Computed values

r2SCAN meta-GGA run on Mg2Cd2SSeTe2 [Pmm2, orthorhombic], -0.5% biaxial strain in the (001) plane finished: strain-induced change in total energy = 0.238 meV/atom, average in-plane normal stress (+ tensile, − compressive) = -0.221 GPa
DFT (PBE) run on 2H-carborundum [P63mc, hexagonal] finished: volume = 10.5 Å³/atom; vs experimental value: volume 10.34 Å³/atom (diffraction)